According to HSE06, the (11-20) surface of Ga2AlAs2Sb (P3m1) (6.2 Å film) has a calculated Eg^dir of 0.952 eV.
According to PBEsol+D3, orthorhombic aluminum oxychloride (Pmmn) has a calculated Eg^dir of 5.972 eV.
At the HSE06@PBE level, orthorhombic SnGeSi₄ (Imm2) shows a calculated Eg^dir of 0.929 eV.
At the PBE+D3(BJ) level, a (110) slab of rock-salt barium sulfide (Fm3̄m) (15.7-Å-thick slab) shows a calculated Eg^dir of 1.735 eV. In the lab, bulk BaS (NaCl structure, Fm-3m) shows a smallest direct gap of 3.94 eV (2 K, at X).
At the HSE06 level, GeSb2Se2Te2 (R3m) (remark: doubtful: the gap is so narrow that the bands may be crossed or inverted) shows a calculated Eg^dir of 0.074 eV.
According to HSE06@PBE, trigonal La₂YLuO₆ (P3m1) has a calculated Eg^dir of 6.168 eV.
According to r2SCAN+rVV10, rhombohedral ordered AlP₀.₅Sb₀.₅ (R3m) has a calculated Eg^dir of 0.806 eV.
According to PBE, zinc-blende gallium nitride (F4̄3m) has a calculated Eg^dir of 1.879 eV. When GaN (F-43m) is measured, the band gap is 3.3 eV (zincblende, 0 K, direct).
According to HSE06@PBE, corundum-type indium oxide has a calculated Eg^dir of 2.466 eV. In the lab, In2O3 (Ia-3) shows an optical gap of 3.7 eV (roughly, the onset of strong absorption, above a weak onset, at an unstated temperature).
According to HSE06@PBE, rhombohedral ordered Cd₀.₅Hg₀.₅S (R3m) has a calculated Eg^dir of 1.092 eV.
At the HSE06 level, a (112̄0) slab of rhombohedral CsRbClI (R3m) (5.1-Å-thick slab) shows a calculated Eg^dir of 4.665 eV.
According to HSE06@PBE, a nanosheet of monoclinic molybdenum sulfide selenide (C2/m) (1-layer-thick film) has a calculated Eg^dir of 2.135 eV.
At the HSE06@PBE level, a (112̄0) slab of rhombohedral sodium bismuth sulfide (R3̄m) (6.0-Å-thick slab) shows a calculated Eg^dir of 1.030 eV. In the lab, NaBiS2 (alloy, Fm-3m) shows a band gap of 1.4 eV (nanostructure, optical absorption).
At the HSE06@PBE level, a (010) slab of monoclinic ordered Sn₀.₅Ge₀.₅Te (Cm) (8.5-Å-thick slab) shows a calculated Eg^dir of 0.878 eV.
At the HSE06@PBE level, a (110) slab of cubic zinc selenide (12.2-Å-thick slab) shows a calculated Eg^dir of 2.553 eV. In the lab, bulk ZnSe (cubic, F-43m) shows a band gap of 2.8 eV.
According to HSE06@PBE, a (001) slab of B1 cesium iodide (15.3-Å-thick slab) has a calculated Eg^dir of 4.868 eV. In experiments on bulk CsI (Pm-3m), the band gap is 6.2 eV.